| Crystal | Symmetry | Case | Method | Remark | Calculated electronic band gap [eV] | observed |
|---|---|---|---|---|---|---|
| ordered AlAs0.5Sb0.5 | #166 | (0 1 0) slab, t_film = 9.5 Å | hybrid DFT (HSE06) | - | 0.00 | - |
| CeCu2Si2 | - | (100)-oriented film, thickness of about 8 Å, with substitution of the outermost Ce by Y | hybrid DFT (HSE06) | - | 0.00 | - |
| HfTiN2 | R-3m | (11-20) surface, 7.7 Å film | optB88-vdW | - | 0.00 | - |
| CoNi2Zn | #139 | (1 0 0) slab, t_film = 5.3 Å | DFT (r2SCAN) | - | 0.00 | - |
| Mn5Ga6 | #71 | (0 0 1) slab, t_film = 11.8 Å | HSE12 | - | 0.00 | - |
| Sc3Zr | #187 | (11-20) slab, t_film = 4.9 Å | r²SCAN+SOC | - | 0.00 | - |
| Cs2CaCdI6 | #164 | (10-10) slab, t_film = 21.4 Å | TASK | - | 3.80 | - |
| Ba2MgSn6 | #164 | (10-10) slab, t_film = 18.0 Å | HISS | - | 0.00 | - |
| Nb2VSi2 | #127 | (1 0 1) slab, t_film = 12.4 Å | r²SCAN+SOC | - | 0.00 | - |
| CaPdPtGe2 | #119 | (1 0 0) slab, t_film = 4.3 Å | hybrid DFT (HSE06) | - | 0.00 | - |
| alpha-CaF2 | - | - | hybrid DFT (HSE06) | - | 9.31 | band gap 11.8 eV |
| VTe2H | R3m | sheet, 2 layers | rVV10 | - | 0.73 | - |
| NaCl-type AgF | - | (0 0 1) slab, t_film = 12.2 Å | rev-vdW-DF2 | - | 0.00 | bulk AgF (rocksalt, Fm-3m): band gap 2.8 eV (indirect) |
| Sr2AgGa | #123 | (1 1 0) slab, t_film = 8.1 Å | AM05 | - | 0.00 | - |
| YS | - | (001)-oriented film, around 11 Å in thickness | HSE12s | - | 0.00 | - |
| Na2HfI6 | R-3 | - | GW (G0W0@r²SCAN) | - | 4.07 | - |
| VMo6 | #12 | - | BEEF-vdW | - | 0.00 | - |
| CaNi2AlGa | F222 | - | hybrid DFT (HSE06) | - | 0.00 | - |
| Cu2Bi2HfO4SeS | #63 | - | DFT-PBEsol | - | 0.41 | - |
| LaYAgAl | #99 | - | DFT (r2SCAN) | - | 0.00 | - |
| La2OSe2 | Cmc21 | (110) surface, 4.0 Å film | HISS | - | 2.81 | - |
| V5W4Ru | - | (101)-oriented film, approximately 9 Å thick, {510} in cubic notation, with niobium replacing the outermost vanadium | hybrid DFT (HSE06) | - | 0.00 | - |
| ordered Hg0.5Zn0.5S | - | (110)-oriented film, ≈8-Å-thick layer, indices in the ordered crystal's lattice basis | DFT-PBEsol | - | 1.44 | - |
| Ge4Sn4Se3STe4 | Pm | - | PBE0 | doubtful | 1.01 | - |